Calculated properties

Task: estimate the mTASK result for LiIrSe2 in #166 (+3% biaxial strain in the (11-20) plane).
Answer: calculated band gap 1.52 eV

Q: What does DFT-r2SCAN give for MnCo2Sn in Fm-3m (-1.5% uniaxial strain along [110])?
A: The volume is 13.1 Å³ per atom.
Experiment gives unstrained MnCo2Sn (Fm-3m) a volume of 13.57 Å³/atom (diffraction).

Q: What does DFT-PBEsol give for Zr2Co2FeNi in #12 (on the lattice of Zr2Co2NiPd)?
A: The calculated band gap is 0.00 eV.

Task: estimate the MACE-MPA-0 (machine-learned potential) result for Cs2SnS2O8 in #166.
Answer: bulk modulus 25 GPa